rock-salt BeTe
functional: DFT-PBEsol
volume per atom: 18.7 Å³ per atom

Ga4Au3Ba in P4/mmm
functional: DFT-PBE
volume per atom: 22.3 Å³ per atom

Zn4MgCaAs4 in P2/m, -1.2% (001) biaxial strain
functional: LDA+U
volume per atom: 18.2 Å³ per atom

ZB InP
functional: DFT (r2SCAN)
volume per atom: 25.7 Å³ per atom
measured: volume = 25.41 Å³/atom (diffraction)

CsPbI3 in Pm-3m
functional: MACE-MPA-0 (machine-learned potential)
volume per atom: 52.7 Å³ per atom
measured: CsPbI3 (Pnma): volume = 44.39 Å³/atom (293 K, diffraction)

Sb2TeSe in R-3m
functional: DFT-PBEsol
volume per atom: 27.3 Å³ per atom

HfGeSi2O8 in C2
functional: DFT-PBEsol
volume per atom: 17.2 Å³ per atom

WTiO5 in Pmn21
functional: DFT (r2SCAN)
volume per atom: 13.2 Å³ per atom

TiZnBr6 in R-3
functional: DFT (LDA)
volume per atom: 24.2 Å³ per atom

Ge3Si in P3m1
functional: DFT-PBEsol
volume per atom: 21.9 Å³ per atom

B2 ZnTi in Pm-3m
functional: WC
volume per atom: 14.7 Å³ per atom

ZnTiO3 in Pm-3m, at 8 GPa
functional: rigid-ion Morse (force field)
volume per atom: 10.7 Å³ per atom

Sn2CdZnO6 in R3
functional: MACE-MPA-0 (machine-learned potential)
volume per atom: 12.7 Å³ per atom

Ni2CoFe3 in C2/m
functional: DFT-PBE
volume per atom: 11.3 Å³ per atom

AuSbF4 in Cmmm
functional: rev-vdW-DF2
volume per atom: 18.6 Å³ per atom

TiZrO4 in Cmmm, -1% (001) biaxial strain
functional: PET-MAD-S 1.6 (machine-learned potential)
volume per atom: 11.5 Å³ per atom

CsCl-type TlY in Pm-3m
functional: DFT-PBEsol
volume per atom: 26.0 Å³ per atom
measured: volume = 26.39 Å³/atom (diffraction)

InAlSc2N4 in Pmm2, -1.6% (001) biaxial strain
functional: DFT-PBEsol
volume per atom: 10.7 Å³ per atom

Co2P in Fm-3m
functional: DFT-PBEsol
volume per atom: 11.0 Å³ per atom
measured: Co2P (Pnma): volume = 10.92 Å³/atom (diffraction)

GaSc3N4 in P-43m
functional: revPBE
volume per atom: 14.2 Å³ per atom

zinc-blende BP, uniaxially strained by -4.5% along [111]
functional: PET-OMat-S (machine-learned potential)
volume per atom: 11.3 Å³ per atom
measured: unstrained BP (F-43m): volume = 11.68 Å³/atom (diffraction)

CO2 in P6222
functional: DFT (r2SCAN)
volume per atom: 8.1 Å³ per atom
measured: CO2 (Pa-3): volume = 14.82 Å³/atom (150 K, diffraction)

Cr2MgSe4 in Fd-3m, at p = 5 GPa
functional: DFT-PBE
volume per atom: 20.8 Å³ per atom

ZrLi2TeO6 in R3, -0.8% (0001) biaxial strain
functional: SevenNet-0 (machine-learned potential)
volume per atom: 11.1 Å³ per atom
measured: unstrained ZrLi2TeO6 (R3): volume = 10.69 Å³/atom (diffraction)